r²SCAN+SOC predicts that CuCd6 (R-3) has a computed bandgap energy of 0.00 eV.

HSE06+D3 gives SiSSe (P21/c) (+2% uniaxial strain along [001]) a longest S bond length in the first coordination shell of 2.134 Å and an average Poisson strain of -0.418 %.

GGA-PBEsol predicts that AlCuCo2 (P4/mmm) has an E_form of -0.17 eV/atom.

SevenNet-l3i5 (machine-learned potential) gives WNa4O5 (I4) a single-crystal elastic constant C44 of 33.34 GPa, a Poisson's ratio (Hill) of 0.262, a speed of sound (longitudinal, polycrystalline) of 4.047 km/s, a vt (polycrystal) of 2.297 km/s and a Debye characteristic temperature from elastic data of 320.3 K.

r²SCAN-L gives PdRh2Cu4Cr (P-4m2) a DOS near EF (about ±0.2 eV) of 0.710 states/eV per atom, a spin polarisation of the electronic states near the Fermi level of 34.69 % and a largest atomic spin magnetic moment of 2.320 μB.

GGA-PBEsol predicts that TaRhPdZn (I-4m2) has a DOS near EF (about ±0.2 eV) of 0.408 states/eV per atom and a mean carrier speed at the Fermi energy of 2.576 10⁵ m/s.

GFN1-xTB (tight binding) predicts that beta-Sn has a volume per atom of 22.3 Å³ per atom. Measurements on Sn (I41/amd) find a volume of 27.06 Å³/atom (298 K, diffraction).

GGA-PBEsol gives Ga6Co5 (Immm) (+1% uniaxial strain along [100]) a DOS near EF (about ±0.4 eV) of 0.544 states/eV per atom, an energy relative to the unstrained structure of 0.877 meV per atom and a σ (uniaxial, tension positive) of 2.379 GPa.

HSE06 hybrid DFT predicts that Mn8Ge (I4/mmm) (+1.6% biaxial strain in the (001) plane, other dimensions held) has a DOS near EF (about ±0.2 eV) of 0.506 states/eV per atom, an energy relative to the unstrained structure of 10.03 meV per atom and a half-trace of the in-plane stress tensor (compression negative) of 9.044 GPa.

PET-MAD-S 1.6 (machine-learned potential) predicts that AlIrZr (P-62m) has an E_form of -1.01 eV/atom.

M06-SX predicts that Sr2CaPBi (P4/mmm) has a computed bandgap energy of 0.23 eV.

r2SCAN meta-GGA gives ordered Hf0.5Zr0.5As0.5P0.5 (P-6m2) a single-crystal elastic constant C33 of 250.5 GPa, a single-crystal elastic constant C44 of 127.3 GPa, a Poisson's ratio (Hill) of 0.247, a speed of sound (longitudinal, polycrystalline) of 5.555 km/s, a vt (polycrystal) of 3.218 km/s and a Debye characteristic temperature from elastic data of 397.9 K.

MS1 gives Ba2Cu2NiO2Se2 (I4/mmm) (remark: doubtful: it includes the strain energy of another functional's geometry) an E_form of -1.35 eV/atom.

GGA-PBEsol gives CsBrI6 (R-3m) a length of lattice vector a of 11.51 Å, a c-axis length of 9.627 Å, a density of 4.393 g/cm^3 and an average nearest-neighbor distance ⟨dNN⟩ of 2.943 Å.

MACE-MPA-0 (machine-learned potential) gives TaYN2O (P4mm) (at 10 GPa) a single-crystal elastic constant C44 of 27.83 GPa, a Poisson's ratio (Hill) of 0.364, a speed of sound (longitudinal, polycrystalline) of 5.191 km/s, a vt (polycrystal) of 2.403 km/s and a Debye characteristic temperature from elastic data of 343.0 K.

DFT-LDA gives SnCu2BeSe4 (Ama2) (remark: doubtful: it includes the strain energy of another functional's geometry) an energy relative to the I-4 ordering of 69.63 meV per atom.

HSE06 hybrid DFT gives β-NiC2O4 a computed bandgap energy of 4.51 eV.

r2SCAN meta-GGA predicts that ordered Zr0.5Ti0.5PdSi2 (Pm) (-0.75% biaxial strain in the (001) plane) has a longest Ti bond length in the first coordination shell of 2.934 Å and a perpendicular strain ε⊥ along the (001) normal of 1.372 %.

PET-OMat-S (machine-learned potential) predicts that V5P6 (Cmmm) has an E_form of -0.29 eV/atom.

r2SCAN meta-GGA predicts that Ca2RuAg3O6 (C2/m) has an E_form of -1.58 eV/atom.

r²SCAN+rVV10 predicts that FeGe2C6P6 (P-31m) has a frequency of the lowest Γ-point optical mode (negative values denote imaginary frequencies) of 21.57 cm^-1.

PET-OMat-S (machine-learned potential) predicts that PdNiCo2Hf4 (Pmm2) has a volume per atom of 16.7 Å³ per atom.

GGA-PBEsol predicts that Fe9O10 (P-1) (remark: not the ground state) has a total magnetic moment per atom of 1.99 Bohr magnetons per atom.

WC gives NiCo6Fe2Y3 (R-3m) (remark: doubtful: it includes the strain energy of another functional's geometry) an E_form of -0.17 eV/atom.